DFT (r2SCAN) gives tetragonal CsAg2P in I4_1/amd (at the lattice parameters of CsAu2P) a calculated band gap of 1.3 eV.

DFT (r2SCAN) gives hexagonal CaCo5 in P6/mmm (shear strain of +1.2% between the [11-20] and [1-100] directions) (remark: doubtful: the cells may be in different spin or electronic states, so their differences needn't come from the stated change) a magnetic moment of 1.4 μB per atom.

hybrid DFT (HSE06) predicts that tetragonal ordered Ta0.5Nb0.5Rh3 in P4/mmm ((001)-plane biaxial strain: -3%) has a calculated band gap of 0.0 eV.

BLYP predicts that orthorhombic Mn3CuAl4 in Pmmm ((001)-plane biaxial strain: -2.4%) has a density of states within about 0.2 eV of the Fermi level of 0.775 states/eV per atom, a spin polarisation near the Fermi level of -52.35 % and a largest spin moment on one atom of 1.792 μB.

MVS gives tetragonal SrSc2S4 in I422 (at the lattice parameters of SrAl2S4) an electron effective mass of 0.88 electron masses.

DFT (LDA) predicts that monoclinic C10H10Cl4N2Pt in C2/m (remark: doubtful) has a hole mass (harmonic mean over directions) of 4.441 m_e.

rSCAN predicts that Mn3WO6 in R-3 (-1% uniaxial strain along [11-20]) (remark: not the ground state) has a magnetic moment of 1.5 μB per atom.

r2SCAN+D3(BJ) predicts that Zr2TiPtSe8 in P2/m (at 1 GPa) has a longest distance from Zr to its first shell of neighbours of 2.686 Å and a change in volume of -2.856 %.

DFT (LDA) predicts that orthorhombic In5N2Sb3 in Imm2 has a density of states within about 0.2 eV of the Fermi level of 0.144 states/eV per atom.

hybrid DFT (HSE06) gives monoclinic ordered Sc0.375Ga0.125Al0.5N in Cm ((010)-plane biaxial strain: -2%) a calculated band gap of 4.5 eV.

PET-OMat-S (machine-learned potential) gives orthorhombic Mo2WPt6Cu3 in Cmmm ((001)-plane biaxial strain: +1%) an energy relative to the unstrained cell of 2.363 meV/atom and a mean in-plane stress, positive in tension of 2.441 GPa.

DFT (r2SCAN) gives orthorhombic HfV2Ta6C6 in Immm ((010)-plane biaxial strain: -1.2%) (remark: doubtful: the average over energy may be far from the value at the Fermi level itself, and can even change the other way) a density of states within about 0.4 eV of the Fermi level of 0.438 states/eV per atom.

DFT-PBEsol gives orthorhombic CaPdSn2 in Cmcm a volume of 23 Å³ per atom.

HSE06+D3(BJ) predicts that monoclinic C8H8Br4 in P2_1/c has a calculated smallest direct gap of 4.563 eV and a hole mass (harmonic mean over directions) of 1.458 m_e.

GLLB-SC predicts that trigonal GeSb4S7 in P-3m1 ((0001)-plane biaxial strain: +1.5%, cell clamped out of plane) has an electron effective mass of 0.26 electron masses.

DFT (LDA) predicts that tetragonal NiZrGeAs in P4/nmm (remark: doubtful: the average over energy may be far from the value at the Fermi level itself, and can even change the other way) has a density of states within about 0.2 eV of the Fermi level of 0.809 states/eV per atom.

DFT-PBEsol predicts that MgZr3Ir2NiIn2 in Amm2 has a bulk modulus of 145 GPa.

DFT-PBEsol gives orthorhombic lithium metagermanate in Cmc2_1 a formation energy of -2.1 eV per atom.

hybrid DFT (HSE06) predicts that monoclinic tin monosulfide in P2_1/m ((010)-plane biaxial strain: -1.5%) has a volume of 24 Å³ per atom. Experiment gives unstrained SnS (Pnma) a volume of 24.19 Å³/atom (diffraction).

HSE06@PBE gives orthorhombic ordered Sn0.75Ge0.25O2 in Pmmm ((010)-plane biaxial strain: +0.5%) a calculated band gap of 2.5 eV.

r2SCAN+SOC gives trigonal Zr6Ge2N in P-31m ((11-20)-plane biaxial strain: -2%) a density of states within about 0.2 eV of the Fermi level of 0.646 states/eV per atom.

hybrid DFT (HSE06) gives tetragonal SrMg2Cu2 in I4/mmm a formation energy of -0.1 eV per atom.

hybrid DFT (HSE06) gives monoclinic ordered Cd2Ge0.5Si0.5O4 in P2/m ((010)-plane biaxial strain: +0.8%) a longest distance from Si to its first shell of neighbours of 1.909 Å.

DFT (LDA) gives AlB2-type yttrium disilicide (shear strain of +2.25% between the [1-100] and [11-20] directions) (remark: doubtful: the k-mesh, or the interpolation on it, may be too coarse) an energy relative to the unstrained cell of -1.183 meV/atom and a shear stress of -0.588 GPa.

r2SCAN-L gives triclinic ReTe2Cl12 in P-1 (ε = +2.4% along [001], all other strain components zero) a largest spin moment on one atom of 2.220 μB.

PET-OMat-S (machine-learned potential) gives monoclinic Sr2LuBiO6 in C2/m ((010)-plane biaxial strain: +1.6%) a volume of 15 Å³ per atom.

hybrid DFT (HSE06) gives Cs4IrS4 in C2/m (+3% uniaxial strain along [100]) (remark: not the ground state) a longest distance from Cs to its first shell of neighbours of 4.108 Å and a mean transverse strain of -1.398 %.

DFT (r2SCAN) gives Nb5Ge3 in I4/mcm (at 10 GPa) a volume of 16 Å³ per atom.

WC predicts that Fe2Al in P-3m1 has a magnetic moment of 1.4 μB per atom.

HSE06+D3(BJ) predicts that 3R-tantalum diselenide (at 6 GPa) has a volume of 19 Å³ per atom. As measured, TaSe2 (P63/mmc) at ambient pressure has a volume of 21.58 Å³/atom (diffraction).

DFT-PBEsol gives tetragonal MnCu4ZnInGa in P4/mmm a lattice constant a of 3.988 Å, a lattice constant c of 6.734 Å, a density of 8.668 g/cm³ and a mean distance to the nearest neighbour of 2.582 Å.

DFT-PBEsol gives cubic ZrRuMnAl in F-43m (under uniaxial strain of +1.6% in the [001] direction) a volume of 15 Å³ per atom.